Computed values

With r2SCAN, we obtain for chalcopyrite CuAlS2 (space group I-42d) an aa component of the lattice thermal conductivity tensor at 300 K (BTE with r2SCAN force constants) of 7.12 W/m·K, a lattice contribution to the thermal conductivity along b at 300 K (Boltzmann transport, r2SCAN meta-GGA) of 7.12 W/m·K, a lattice thermal conductivity along the c axis at 300 K (BTE, r2SCAN) of 6.90 W/m·K, a Λ_50 at 300 K (phonon BTE, r2SCAN) of 315.3 nm, a r2SCAN-BTE orientationally averaged lattice thermal conductivity at 300 K in the isotopically pure limit of 7.07 W/m·K and a proportion of heat-carrying phonon scattering due to four-phonon interactions in an r2SCAN BTE calculation at 300 K of 14.3 %.

Calculations on YSb3Te6 (space group P2_1/m) with r²SCAN+D4 yield a bulk modulus of 27 GPa.

Calculations on SmLa2Si2 (space group P4/mbm) with r²SCAN+rVV10 (remark: 4f levels left out) yield a theoretical E_g of 0.0 eV.

With Meep, on r²SCAN+rVV10 with the gap of HSE06, we obtain for Ba3Sn2 (space group P43212) an ER of the wire-grid polarizer (WGP) at 365 nm of 26.6 dB and a transmission of the wire grid at 365 nm of 65 %.

Calculations on Al2TeSe (space group R3m) with G₀W₀@r²SCAN yield an onset energy of fast electron-initiated impact ionization (G0W0) of 5.45 eV, a theoretical G₀W₀ bandgap E_g entering the impact ionisation rates of 2.18 eV, an onset energy of fast impact ionization for holes (G0W0) of 4.9 eV and a G0W0 quasiparticle lifetime of electrons 15 eV above the conduction band minimum of 0.48 fs.

With HSE06, we obtain for tin selenide (space group R3m) a theoretical E_g (direct) of 0.19 eV and a theoretical band-gap energy (incl. SOC) of 0.00 eV. In the lab, SnSe (orthorhombic layered (GeS type), Pnma) shows a band gap of 0.8 eV (single crystal, 300 K, optical reflectance). In the lab, SnSe (orthorhombic layered Pmcn, Pnma) shows a smallest direct gap of 1.05 eV (300 K, polarised white-light reflection/transmission).

Calculations on the Y2BC2(103) surface (space group I4/mmm) with r2SCAN yield a surface energy γ of 1.7 J m⁻².

With HSE06, we obtain for Zn7CdSe8 (space group F-43m) a mean atomic volume of 24 Å³ per atom.